{"compound": "half-Heusler RhThSb", "lab value": "a = 6.663 Å (MgAgAs type)", "method": "DFT-r2SCAN", "lattice constant a [Å]": 6.704, "density [g/cm³]": 10.07, "mean distance to the nearest neighbour [Å]": 2.903, "shortest distance between two atoms [Å]": 2.903}
{"compound": "FeTa3S6", "space_group": "No. 182", "system": "Co substituting for Fe, 1/4 substitution", "method": "DFT-PBEsol", "lattice constant a [Å]": 5.662, "lattice constant c [Å]": 11.45, "mean distance from the doped site to its 6 nearest neighbours [Å]": 2.286, "change in volume per atom [%]": 0.143}
{"compound": "alpha-germanium selenide", "space_group": "No. 62", "lab value": "a = 10.828, b = 3.834, c = 4.382 Å (orthorhombic Pnma, 300 K, Pnma setting, powder XRD, on the paper's own axes)", "method": "r²SCAN+rVV10", "lattice constant a [Å]": 11.00, "lattice constant b [Å]": 3.792, "lattice constant c [Å]": 4.563}
{"compound": "infinite-layer NiLaO2", "system": "K substituting for La, 1/8 substitution", "method": "DFT-r2SCAN", "lattice constant a [Å]": 3.924, "lattice constant c [Å]": 3.408, "mean distance from the doped site to its 8 nearest neighbours [Å]": 2.738, "change in volume per atom [%]": -0.179}
{"compound": "SrP2", "space_group": "No. 14", "system": "Sn substituting for P (site 1 of 3), 1/24 substitution", "method": "DFT-r2SCAN", "lattice constant a [Å]": 6.203, "lattice constant b [Å]": 11.99, "lattice constant c [Å]": 7.546, "mean distance from the doped site to its 2 nearest neighbours [Å]": 2.525, "change in volume per atom [%]": 1.977}
{"compound": "Pd5Co3", "space_group": "No. 123", "system": "Ir substituting for Co (site 2 of 2), 16.7% Ir-doped", "method": "DFT-PBEsol", "lattice constant a [Å]": 2.674, "lattice constant c [Å]": 14.96, "mean distance from the doped site to its 12 nearest neighbours [Å]": 2.672, "change in volume per atom [%]": 1.621}
{"compound": "In2Sb2S3Te3", "space_group": "R3m", "method": "r²SCAN+D3(BJ)", "lattice constant a [Å]": 4.048, "lattice constant c [Å]": 57.50}
{"compound": "Al5InSb6", "space_group": "No. 6", "method": "DFT-PBEsol", "lattice constant a [Å]": 7.626, "lattice constant b [Å]": 4.404, "lattice constant c [Å]": 10.77}
{"compound": "InAl2BN4", "space_group": "P-42m", "system": "Sc substituting for In, 1 in 8", "method": "DFT-r2SCAN", "lattice constant a [Å]": 4.379, "lattice constant c [Å]": 4.267, "mean distance from the doped site to its 4 nearest neighbours [Å]": 2.026, "change in volume per atom [%]": -0.180}
{"compound": "C15 NbCr2", "space_group": "Fd-3m", "system": "Cu substituting for Cr, 1 in 16", "method": "DFT-r2SCAN", "lattice constant a [Å]": 6.912, "mean distance from the doped site to its 6 nearest neighbours [Å]": 2.505, "change in volume per atom [%]": -0.127}
{"compound": "Sc12Te11BrS12", "space_group": "No. 44", "method": "DFT-r2SCAN", "lattice constant a [Å]": 10.51, "lattice constant b [Å]": 11.90, "lattice constant c [Å]": 14.78}
{"compound": "Sn4Pt2Rh", "space_group": "No. 166", "method": "DFT-r2SCAN", "lattice constant a [Å]": 4.230, "lattice constant c [Å]": 28.32, "density [g/cm³]": 10.99, "mean distance to the nearest neighbour [Å]": 2.687, "shortest distance between two atoms [Å]": 2.649}
{"compound": "lithium oxide", "space_group": "No. 225", "lab value": "a = 4.628 Å (antifluorite)", "method": "DFT-r2SCAN", "lattice constant a [Å]": 4.572}
{"compound": "layered lithium niobite", "system": "As substituting for O, 1/16 substitution", "method": "DFT-r2SCAN", "lattice constant a [Å]": 2.951, "lattice constant c [Å]": 11.19, "change in volume per atom [%]": 10.82}
{"compound": "VNbO4", "space_group": "Pmma", "method": "DFT-r2SCAN", "lattice constant a [Å]": 3.932, "lattice constant b [Å]": 6.212, "lattice constant c [Å]": 8.788, "density [g/cm³]": 3.215, "mean distance to the nearest neighbour [Å]": 1.852, "shortest distance between two atoms [Å]": 1.805}
{"compound": "perovskite YTiO3", "space_group": "Pnma", "system": "Ge substituting for O (4-fold site), 1 in 24", "method": "DFT-r2SCAN", "lattice constant a [Å]": 5.450, "lattice constant b [Å]": 8.256, "lattice constant c [Å]": 5.382, "mean distance from the doped site to its 4 nearest neighbours [Å]": 2.561, "change in volume per atom [%]": 5.266}